Computed values

## NaLi2F3 (P2/m)
PET-MAD-S 1.6 (machine-learned potential) results
volume: 9.6 Å^3/atom

## AgScSb2O7 (I-4m2), at 2.5 GPa
GGA-PBEsol results
volume: 13.6 Å^3/atom

## TiO (P63/mmc)
GGA-PBEsol results
volume: 9.4 Å^3/atom
measured: TiO (Fm-3m): volume = 9.89 Å³/atom (diffraction)

## Fe3Co2Ni (Cmmm), -0.75% biaxial strain in the (010) plane
EAM (force field) results
remark: doubtful: it relaxed to a cell whose proportions differ from the given one's by over 8%
volume: 11.3 Å^3/atom

## ordered PbSe0.4Te0.6 (C2/m)
LDA results
volume: 30.1 Å^3/atom

## InTe (Fm-3m), at 3 GPa
PBE+D3 results
volume: 28.8 Å^3/atom
measured: InTe (Fm-3m) at ambient pressure: volume = 29.22 Å³/atom (diffraction)

## Hf3NbN4 (C2/m)
PET-OMat-S (machine-learned potential) results
volume: 11.5 Å^3/atom

## ordered Sn0.1Ge0.7Si0.2 (R3m), +1.5% biaxial strain in the (0001) plane
GFN1-xTB (tight binding) results
volume: 25.0 Å^3/atom

## wurtzite AlSb (P63mc), +1.2% biaxial strain in the (0001) plane
PBE+D4 results
volume: 29.7 Å^3/atom
measured: unstrained AlSb (F-43m): volume = 28.86 Å³/atom (diffraction)

## ordered Ga0.75Al0.25Sb (P3m1)
GGA-PBEsol results
volume: 28.6 Å^3/atom

## RbAu4In2 (I4/mcm), +0.8% uniaxial strain along [001]
PET-MAD-S 1.6 (machine-learned potential) results
volume: 24.0 Å^3/atom
measured: unstrained RbAu4In2 (I4/mcm): volume = 23.06 Å³/atom (293 K, diffraction)

## Mn2FeTe3 (R-3c), at 8 GPa
CHGNet 0.3.0 (machine-learned potential) results
volume: 16.6 Å^3/atom